First-principles data

Task: estimate the DFT-LDA result for AuCu2In intermetallic (P-3m1).
Answer: volume 15.2 Å³/atom

Task: estimate the DFT (PBEsol) result for Na5Mg intermetallic (P-62m).
Answer: bulk modulus 11 GPa

Experimentally, K2SiF6 (Fm-3m) has a volume of 14.99 Å³/atom (diffraction).
Task: estimate the DFT (PBE) result for cubic K2SiF6 (Fm-3m).
Answer: volume 15.3 Å³/atom

Task: estimate the PW91 result for AlBNP (P3m1) (+2.4% biaxial strain in the (0001) plane, other dimensions held).
Answer: energy relative to the unstrained cell 17.12 meV/atom and mean in-plane stress, positive in tension 9.185 GPa

Task: estimate the rSCAN result for sperrylite (PtAs2).
Answer: calculated smallest direct gap 1.162 eV

Task: estimate the DFT (PBE) result for AlB2-type YB2.
Answer: density of states within about 0.2 eV of the Fermi level 0.323 states/eV per atom and mean Fermi velocity 6.062 10⁵ m/s

Task: estimate the DFT (PBEsol) result for BeZnS2 (P-4m2).
Answer: lattice constant a 3.584 Å, lattice constant c 5.152 Å, density 3.475 g/cm³, mean distance to the nearest neighbour 2.168 Å, shortest distance from Be to its first shell of neighbours 2.126 Å and longest distance from Be to its first shell of neighbours 2.126 Å

Experiment gives GaAl2N3 (alloy, P63mc) a band gap of 4.87 eV (film, optical transmittance and reflectance).
Q: What does DFT (r2SCAN) give for GaAl2N3 (gallium aluminum nitride) (P3m1)?
A: The calculated band gap is 3.53 eV.

Q: What does mBJ give for B2AsSb (R3m) (+0.75% uniaxial strain parallel to [0001])?
A: The calculated band gap is 1.08 eV.

Q: What does DFT (r2SCAN) give for TiAgGa2 intermetallic (P-6m2) (remark: doubtful)?
A: The electrons' mean free path at 300 K is 4.993 nm.

Experiment gives unstrained Ti (P63/mmc) a resistivity of 42 μΩ cm (bulk).
Q: What does DFT (r2SCAN) give for α-Ti (under biaxial strain of -1.6% in the (0001) plane)?
A: The phonon-limited resistivity at 300 K is 42.7 μΩ cm.

Task: estimate the DFT (PBE) result for antifluorite Li2S (Fm-3m) (under biaxial strain of +2.4% in the (111) plane).
Answer: hole mass (harmonic mean over directions) 0.745 m_e